hybrid DFT (HSE06) gives spinel Y₂CdTe₄ (Fd-3m, no. 227) a theoretical smallest direct band-gap energy Eg,dir of 0.70 eV.
VASP (PBEsol) predicts that 5% MoS₂-alloyed WS₂:Nb (N_Nb = 10^20.46 cm⁻³, T_growth = 900 °C, anion share = 0.7) (remark: an upper limit) has a log10(compensating charge concentration [cm^-3]) of 12.
hybrid DFT (HSE06) gives lead orthoarsenate (C2, no. 5) a theoretical smallest direct band-gap energy Eg,dir of 4.78 eV.
Our DFT code (r²SCAN) gives 10% GaAs-alloyed GaSb:Zn (N_Zn = 10^20.6 cm⁻³, T_growth = 700 °C, anion share = 0.8) a log10 hole carrier concentration (cm-3) of 20.60.
Our DFT code (PBEsol) predicts that SiO2: α-quartz with 2 H added, structure 051ce7 has a total energy change from the initial state of -2.62 eV.
RPBE predicts that the (112) face of Gd₃Pd₇P₄ (C2/m, no. 12) has an E_ads of CH₃ (RPBE) of 0.51 eV, an E_ads(C) from RPBE of 2.90 eV and a relative adsorption energy Ead(C) − Ead(CH₃) at the RPBE level of 2.39 eV.
DFT (r2SCAN) predicts that ZrIr₅AuAl₃ (P4/mmm, no. 123) has an E_f of -0.9 eV/atom.
r²SCAN+rVV10 predicts that the (01-11) face of ThCu₂P₂ (P-3m1, no. 164) has an E_surf of 0.9 J m-2.
r²SCAN+rVV10 predicts that BaPb₄Cl₁₀ (R-3m, no. 166) has a theoretical E_gap of 4.0 eV.
DFT (r2SCAN) gives the (310) face of La₃PbB (Pm-3m, no. 221) an E_surf of 0.9 J m-2.
r²SCAN+rVV10 gives the (110) face of YSbS (I4/mmm, no. 139) (alternative termination) an E_surf of 0.7 J m-2.
DFT (r2SCAN) gives KBa2PdH5 (I4/mcm) a density of 4.20 g/cm3, a signed distance to the hull of all other phases (positive above) of 50 meV atom⁻¹ and a cohesive energy of 2.80 eV/atom.
DFT (r2SCAN) gives Ca₂AgSi (C2/m, no. 12) a magnetic moment per atom of 0.0 Bohr magnetons per atom.
r²SCAN+rVV10 gives Nb₂O₃Br₄ (C2, no. 5) a density of 4.26 g/cm3, a signed distance to the hull of all other phases (positive above) of 21 meV atom⁻¹ and a cohesive energy of 5.02 eV/atom.
DFT (r2SCAN) predicts that LaThN₂ (I4₁/amd, no. 141) has an E_f of -1.7 eV/atom.
r²SCAN+rVV10 predicts that LaTaON2 (Fmmm) has an E_f of -2.3 eV/atom.
DFT (r2SCAN) gives DCPA (Cc, no. 9) a V/N of 11 A^3/atom. As measured, CaHPO4 (P1) has a volume of 11.05 Å³/atom (diffraction).
r²SCAN+rVV10 predicts that PbCuBS₃ (P2₁3, no. 198) has a hole effective mass in the heaviest direction of 2.49 m_0, an energy separation to the next band at the valence band maximum of 0.22 eV, a smallest splitting between the lowest and next conduction bands near the conduction band minimum of 0.33 eV, a minimum VB1–VB2 splitting over states near the VBM of 0.00 eV, a splitting between the spin-up and spin-down conduction band minima of 0.00 eV and an abs(Ev↑ − Ev↓) of 0.00 eV.
Our DFT code (PBE-D4) gives the AlAsO₄ molecular sieve with the ATO structure at 8 bar and 420 K (pure Xe) a guest diffusion barrier of 0.931 RT and a log10 of the Henry adsorption constant in mmol/(g bar) of 0.491.
DFT (r2SCAN) gives V₂RhIr (Amm2, no. 38) (remark: the magnetic order is undecided) a magnetic moment per atom of 0.0 Bohr magnetons per atom.
r²SCAN+rVV10 predicts that CsPd₃Te₂ (R-3m, no. 166) has a V/N of 29 A^3/atom.
DFT (r2SCAN) gives PbBi₂O₆ (P-31m, no. 162) an E_f of -1.0 eV/atom.
r²SCAN+rVV10 gives Ba2P2S6 (P21/c) a density of 3.44 g/cm3, a signed distance to the hull of all other phases (positive above) of -64 meV atom⁻¹ and a cohesive energy of 4.40 eV/atom.
r²SCAN (on a learned potential's structures, which DFT didn't relax again where its forces were small, with any size correction from that potential's own relaxations) predicts that thortveitite-type indium digermanate (ion: Cu, by: interstitial, directions: 1) has a Cu interstitial migration barrier of 0.47 eV.
VASP (PBEsol with hybrid band edges) predicts that GaAs grown in a hydrogen ambient (10^−1 bar, 900 °C, anion share 0.65) with Zn at a doping level of 10^19.9 cm⁻³ and given a post-growth anneal at 400 °C (remark: in holes, at the solubility limit) has a log10 of the doping limit in cm⁻³ of 20.19.
hybrid DFT (HSE06) gives ZnInGaS₄ (I-4, no. 82) a theoretical smallest direct band-gap energy Eg,dir of 3.09 eV.
Our DFT code (LDA, rigid bands) predicts that H|Ge2|F at −2.5% strain with 6×10¹² holes per cm² has a Stark-induced change in the band gap of -36 meV.
DFT (r2SCAN) gives La₃Pt₃In₃H₂ (P-62m, no. 189) a magnetic moment per atom of 0.0 Bohr magnetons per atom.
DFT (r2SCAN) gives the (100) face of BiPdTe (P2₁3, no. 198) an E_surf of 0.5 J m-2.
DFT (PBE) predicts that the (110) face of CaScRh₂ (Fm-3m, no. 225) has an electron work function of 3.4 eV.
Our DFT code (r²SCAN) predicts that WS₂–MoS₂ alloy (10% MoS₂) doped with Ta to 10^18.5 cm⁻³, grown at 800 °C, anion share 1 and a hydrogen partial pressure of 10^−2 bar, with a post-growth anneal at 500 °C (remark: hydrogen from H2 or its compound with the anion, whichever gives it the lower chemical potential; an upper limit) has a log10(compensating charge concentration [cm^-3]) of 12.
VASP (PBEsol) gives as-grown Ge:Ga (Ga concentration 10^19 cm⁻³, growth at 900 °C) a log10 hole carrier concentration (cm-3) of 19.09 and a dopant supersaturation of -1.05 eV.